First-principles data

crystal, space group, system, theory, remark, result, experimental value
SrMg2N2, P-3m1, -, derived from first-order quasi-harmonic phonons in HSE06 (with r²SCAN's k-mesh correction), -, relaxation strength for thermoelastic damping at 300 K from HSE06 14.23 parts per thousand, -
rocksalt magnesium sulfide, "Fm-3m, #225", "gap: G0W0, wavelength: 589, thickness: 500", "r²SCAN with independent particles and G0W0's gap, where absorption reaches 1 per μm", "by direct transitions alone, 0.91 eV above the indirect gap", photon energy at which the absorption coefficient reaches 1 μm⁻¹ 5.67 eV, -
m-hafnium oxide, -, -, DFT-r2SCAN, -, "r2SCAN-BTE phonon thermal conductivity at 300 K, maximised over all directions 13.83 W/mK; κ_L(isotopically pure)/κ_L(natural) − 1 (r2SCAN, 300 K) 0.37 %", -
ErSiO, "R-3m, #166", -, r²SCAN+rVV10, -, modulus of elasticity in shear 76 GPa; Young's modulus 188 GPa, -
DyAlO3, Pnma, -, "r²SCAN0, of the electrons alone, at long wavelengths", -, birefringence Δn 0.027; refractive index n 1.895, -
dicalcium uranate, "C2/c, #15", -, DFT-r2SCAN, -, ΔE_f -3.41 eV/atom, -
CaLaCu4, "Imm2, #44", -, DFT-r2SCAN, -, mean atomic volume 19.1 Å^3/atom, -
Fe5Al6, "Immm, #71", (123)-oriented surface, DFT-r2SCAN, -, specific surface energy 1.68 J/m², -
Cu2ZnSiSe3S, "Cm, #8", -, DFT-HSE06, -, mean atomic volume 20.6 Å^3/atom, -
Cu5FeO8, "F-43m, #216", -, r²SCAN+U, -, theoretical density 5.90 g/cm³; formation energy ΔE_cp relative to the most competing phases 84 meV/atom, -
popovite (Cu5O2(AsO4)2), -, -, "Meep, on r²SCAN+U with the gap of HSE06", -, wire-grid polarizer extinction ratio at 248 nm 10.2 dB; WGP transmission T (λ = 248 nm) 62 %, -
Y5AuTe4, "I4/m, #87", (001)-oriented surface, DFT-r2SCAN, -, work function Φ 3.18 eV, -
Sr6Y2Al4O15, "C2, #5", -, "r²SCAN, quasi-harmonic to first order", -, "direction-averaged linear expansion coefficient α_L(300 K) computed with the r2SCAN functional 10.3 ×10⁻⁶ K⁻¹; mean linear CTE (300–1000 K, r2SCAN) 11.5 ×10⁻⁶ K⁻¹; Grüneisen γ (300 K, r²SCAN) 1.38; r2SCAN thermal pressure coefficient at 300 K 3.10 MPa/K", -
FeGa4, "Im-3m, #229", -, DFT-r2SCAN, -, net magnetization 0.37 μB/atom, -
TaNb2B6, "P6/mmm, #191", -, r²SCAN+rVV10, -, modulus of elasticity in shear 217 GPa; Young's modulus 526 GPa, -
Sb4Te2S, "R-3m, #166", -, vdW-DF-cx, -, net magnetization 0.00 μB/atom, -
InSnS3, "R-3, #148", (11-20)-oriented surface, r²SCAN+rVV10, -, specific surface energy 0.32 J/m², -
ScCrOTe2, "P-1, #2", -, DFT-r2SCAN, -, modulus of elasticity in shear 15 GPa; Young's modulus 38 GPa, -
C49 titanium disilicide, "Cmcm, #63", -, DFT-PBEsol, -, theoretical density 4.14 g/cm³; formation energy ΔE_cp relative to the most competing phases -103 meV/atom; density of states at the Fermi energy 0.26 per eV per atom, "density = 3.85 g/cm³ (C49, X-ray)"
YTe2, P4/nmm, (111) surface, r²SCAN+rVV10, -, specific surface energy 0.45 J/m², -
Ta2Pt3S8, "Pbam, #55", -, DFT-HSE06, -, computed E_gap 1.14 eV, -
Sc4MgAg3, "Pmmm, #47", -, DFT-r2SCAN, -, net magnetization 0.00 μB/atom, -
Ti3P, "P42/n, #86", (211)-oriented surface, DFT-r2SCAN, -, work function Φ 3.99 eV, -
Fe2Ge, "P-62m, #189", -, DFT-r2SCAN, -, computed E_gap 0.00 eV, -
Hf9Re4As, P63/mmc, -, DFT-r2SCAN, -, bulk elastic modulus 152 GPa, -
ordered Mg0.2Zn0.8Se, "I-4, #82", (120)-oriented surface, DFT-r2SCAN, -, E_vac − E_VBM 6.07 eV, -
BaSi6N8, "Imm2, #44", -, an optimally tuned hybrid with spin-orbit coupling, -, computed E_gap 5.20 eV, -
KCu2NbSe4, "Ama2, #40", -, r²SCAN+rVV10, -, mean atomic volume 25.3 Å^3/atom, volume = 25.42 Å³/atom (diffraction)
pyrite-type platinum diphosphide, -, -, "HSE06, with r²SCAN's spin-orbit correction", -, computed photodiode E_g 1.68 eV, -
Th5Rh2, "C2/c, #15", (111)-oriented surface, DFT-r2SCAN, -, work function Φ 2.91 eV, -
Na3Cd2Cl7, "Cmc21, #36", -, DFT-r2SCAN, -, theoretical density 3.13 g/cm³; formation energy ΔE_cp relative to the most competing phases 21 meV/atom; cohesion energy 2.93 eV/atom, -
Ba2MnZn2Sb2O2, "I4/mmm, #139", (103)-oriented surface, DFT-r2SCAN, -, work function Φ 2.66 eV, -